r2SCAN+rVV10 run on monoclinic Mg10(CN2)9BrCl in No. 10 finished: atomic volume = 11.7 Å3/atom
r2SCAN+rVV10 run on cubic Ac3TlO in No. 221 finished: atomic volume = 29.4 Å3/atom
r²SCAN run on Os3As2S4 in P21/c finished: atomic volume = 16.3 Å3/atom
r2SCAN+rVV10 run on orthorhombic NaRaBiTe3 in No. 63 finished: atomic volume = 35.3 Å3/atom
SCAN run on Hf3Hg2C2 in R-3m finished: atomic volume = 16.3 Å3/atom
r²SCAN run on trigonal Ru2Pd in No. 164 finished: atomic volume = 14.0 Å3/atom
r2SCAN+rVV10 run on orthorhombic KSi25P5 in No. 44 finished: atomic volume = 20.4 Å3/atom
r2SCAN+rVV10 run on monoclinic Rb3Lu2Sc7Te12 in No. 12 finished: atomic volume = 30.0 Å3/atom
r²SCAN run on tetragonal TlReO4 in No. 141 finished: atomic volume = 20.9 Å3/atom; vs lab value: TlReO4 (P21/c): volume = 18.22 Å³/atom (diffraction)
r²SCAN run on Ba2BiRuO6 in P63/mmc finished: atomic volume = 16.1 Å3/atom; vs lab value: Ba2BiRuO6 (Cmcm): volume = 15.85 Å³/atom (293 K, diffraction)
r2SCAN+rVV10 run on monoclinic BaFe2Se3 in No. 6 finished: atomic volume = 24.7 Å3/atom; vs lab value: BaFe2Se3 (Pnma): volume = 24.50 Å³/atom (5 K, diffraction)
r²SCAN run on hexagonal In2Zr6P3S6 in No. 176 finished: atomic volume = 22.2 Å3/atom